DFT results

We ran non-SCC DFTB (tight binding) on BN (F-43m) (+2.4% uniaxial strain along [110]) and found that its direction-averaged hole mass mh (harmonic mean) is 0.685 m0, its elastic strain energy is 6.938 meV/atom and its applied uniaxial stress (σ > 0 for tension) is 14.05 GPa. When cubic perovskite SnBaO3 (at 5 gigapascals) is calculated with GGA-PBE (remark: doubtful), the direction-averaged hole mass mh (harmonic mean) is 0.993 m0. When zincblende BP (F-43m) ((111) plane strained biaxially by -4.5%, remaining dimensions unchanged) is calculated with PBEsol+D3(BJ), the direction-averaged hole mass mh (harmonic mean) is 0.280 m0, the elastic strain energy is 76.28 meV/atom and the average in-plane stress (tensile positive) is -26.23 GPa. When T2-Al2MgC2 (ε_biax = +0.8% in the (11-20) plane) is calculated with GGA-PBEsol (remark: doubtful), the direction-averaged hole mass mh (harmonic mean) is 0.623 m0. When AlB2N2P (I-4m2) is calculated with GGA-PBE, the direction-averaged hole mass mh (harmonic mean) is 0.383 m0. As measured, unstrained SiC (3C, F-43m) has a hole mass of 0.45 m_e. We ran r²SCAN on 3C-SiC (ε_[110] = -0.8%, uniaxial) and found that its direction-averaged hole mass mh (harmonic mean) is 0.478 m0, its elastic strain energy is 0.912 meV/atom and its applied uniaxial stress (σ > 0 for tension) is -3.955 GPa. We ran GGA-PBEsol on zincblende AlP (at 1.5 gigapascals) and found that its direction-averaged hole mass mh (harmonic mean) is 0.347 m0. When AgSrTeF (P4/nmm) is calculated with LDA, the direction-averaged hole mass mh (harmonic mean) is 0.400 m0. When B4SbP3 (P-43m) is calculated with PBEsol+D3(BJ), the direction-averaged hole mass mh (harmonic mean) is 0.300 m0. In experiments on unstrained GaP (F-43m), the shear modulus is 55.3 GPa (isotropic average of measured elastic constants) and the Young's modulus is 142 GPa. In experiments on unstrained GaP (cubic, F-43m), the hole mass is 0.6 m_e. We ran GGA-PBEsol on zinc-blende GaP (F-43m) (-1.2% biaxial strain in the (001) plane) and found that its direction-averaged hole mass mh (harmonic mean) is 0.210 m0, its isotropic shear modulus μ (Hill approximation) is 53.44 GPa, its VRH-averaged elastic modulus E is 133.9 GPa, its elastic strain energy is 2.709 meV/atom and its average in-plane stress (tensile positive) is -1.795 GPa. Measurements on GaSb (F-43m) at ambient pressure find a hole mass of 0.4 m_e (approximate). When zincblende GaSb (at 1 gigapascals) is calculated with MS2, the direction-averaged hole mass mh (harmonic mean) is 0.075 m0. In experiments on ZnS (F-43m) at ambient pressure, the Young's modulus is 74.5 GPa (Cleartran). In experiments on ZnS (cubic, F-43m) at ambient pressure, the C11 is 104.62 GPa (single crystal, 298 K, constant E) and the C12 is 64.75 GPa (single crystal, 293 K). In experiments on ZnS (zincblende, F-43m) at ambient pressure, the hole mass is 0.59 m_e (300 K). In experiments on ZnS (β, F-43m) at ambient pressure, the shear modulus is 31.2 GPa. We ran GGA-PBEsol on zincblende ZnS (at 9 gigapascals) and found that its direction-averaged hole mass mh (harmonic mean) is 0.362 m0, its isotropic shear modulus μ (Hill approximation) is 32.10 GPa, its VRH-averaged elastic modulus E is 88.29 GPa, its elastic stiffness c11 is 142.2 GPa and its elastic stiffness c12 is 105.8 GPa.